DFT results

Q: What does AM05 give for Co2MoSi (No. 225) (same cell size and shape as CrCo2Si)?
A: The magnetic moment is 0.28 μB per atom.

Q: What does r2SCAN meta-GGA give for MgNd (P4/mmm) (+1% biaxial strain in the (001) plane)?
A: The magnetic moment is 0.00 μB per atom.

Task: estimate the PW91 result for CoGe (No. 221).
Answer: magnetic moment 0.37 μB per atom

Task: estimate the PW91 result for MnP2Ta (No. 164) (same cell size and shape as MnVP2).
Answer: magnetic moment 0.37 μB per atom

Task: estimate the PBE+U result for Cr2Al4O9 (Pbam).
Answer: magnetic moment 0.40 μB per atom

Q: What does r2SCAN meta-GGA give for MnFeCr4S8 (F-43m) (remark: not the ground state)?
A: The magnetic moment is 1.50 μB per atom.

Q: What does rev-vdW-DF2+U give for Sc2CoFeO6 (R3)?
A: The magnetic moment is 0.10 μB per atom.

Q: What does rSCAN give for CrF3 (No. 167) (opposite spins on successive (0001) layers)?
A: The magnetic moment is 0.00 μB per atom.

Q: What does WC give for CdMnO2 (No. 12) (+1.6% strain applied along the [100] axis)?
A: The magnetic moment is 0.00 μB per atom.

Q: What does r2SCAN meta-GGA give for CMnNb (No. 30)?
A: The magnetic moment is 0.69 μB per atom.

Task: estimate the DFT (PBE) result for ordered MnGa0.6Al0.4 (No. 12) (ferromagnetically ordered).
Answer: magnetic moment 1.22 μB per atom

Q: What does DFT (PBE) give for RuFe2Pd (P4/mmm) (at 4 GPa) (remark: doubtful)?
A: The magnetic moment is 0.00 μB per atom.

Q: What does DFT (PBE) give for CdMn2Te4Zn (No. 8) (ε_biax = +1% in the (001) plane)?
A: The magnetic moment is 1.25 μB per atom.

Q: What does DFT (PBE) give for EuHfO6SrZr (No. 216) (under 2 GPa)?
A: The magnetic moment is 0.70 μB per atom.

Q: What does r2SCAN meta-GGA give for AgCr3O12V4 (No. 1)?
A: The magnetic moment is 0.75 μB per atom.

Q: What does LDA (VWN) give for CrSiTe3 (No. 148)?
A: The magnetic moment is 0.60 μB per atom.
In experiments on it, the saturation moment per atom is 0.572 μB (single crystal, 2 K, SQUID magnetometry).

Q: What does WC give for CuMoTi (No. 216) (same cell size and shape as TiMoAl)?
A: The magnetic moment is 0.89 μB per atom.

Q: What does PBE+U give for O4VZr (No. 52)?
A: The magnetic moment is 0.17 μB per atom.

Task: estimate the TPSS result for rhombohedral BiFeO3 (No. 161) (ε_biax = +2.25% in the (0001) plane).
Answer: magnetic moment 0.00 μB per atom
Measurements on BiFeO3 (perovskite) find a saturation moment per atom of 0.01 μB (in a saturating field, 5 K, weak ferromagnetism of canted antiferromagnet, epitaxial film, SQUID magnetometry).

Q: What does DFT (PBEsol) give for MnTe (No. 225) (ε_biax = +1.5% in the (111) plane) (remark: not the ground state)?
A: The magnetic moment is 2.14 μB per atom.

Q: What does vdW-DF give for Co5Ni3Ge4 (Pmm2)?
A: The magnetic moment is 0.00 μB per atom.

Task: estimate the DFT (PBE) result for fcc Ni.
Answer: magnetic moment 0.60 μB per atom
When Ni (Fm-3m) is measured, the saturation moment per atom is 0.6 μB (fcc).

Task: estimate the DFT-LDA result for NiPd3 (No. 221) (remark: doubtful).
Answer: magnetic moment 0.32 μB per atom

Q: What does r2SCAN meta-GGA give for honeycomb-ordered Na3Ni2O6Sb?
A: The magnetic moment is 0.33 μB per atom.

Task: estimate the DFT-LDA result for Co6Ge5SiTi (No. 183) (under 10 GPa).
Answer: magnetic moment 0.00 μB per atom

Q: What does DFT (PBEsol) give for O3RuSr (No. 123)?
A: The magnetic moment is 0.00 μB per atom.
When O3RuSr (Pnma) is measured, the net moment is 0.324 μB/atom (roughly, extrapolated to 0 K, by SQUID magnetometry, on a single crystal).

Task: estimate the DFT (PBEsol) result for Co3GeNi3Si2 (No. 6).
Answer: magnetic moment 0.18 μB per atom

Task: estimate the PBE+U result for NaGdVO4 (Pbcm).
Answer: magnetic moment 0.00 μB per atom

Task: estimate the DFT (PBEsol) result for L10 FePd (opposite spins on successive (001) layers).
Answer: magnetic moment 0.00 μB per atom
As measured, FePd (disordered fcc, Fm-3m) has a saturation moment per atom of 1.5 μB (298 K, atomically disordered).

Task: estimate the AM05 result for CuMg2O4Zn (No. 99).
Answer: magnetic moment 0.00 μB per atom

Task: estimate the DFT (PBEsol) result for MoS4V (No. 187) (ε_biax = +1% in the (0001) plane).
Answer: magnetic moment 0.10 μB per atom

Q: What does r2SCAN meta-GGA give for CoNiAl2 (P4/mmm) (+4.5% shear strain between [100] and [001])?
A: The magnetic moment is 0.18 μB per atom.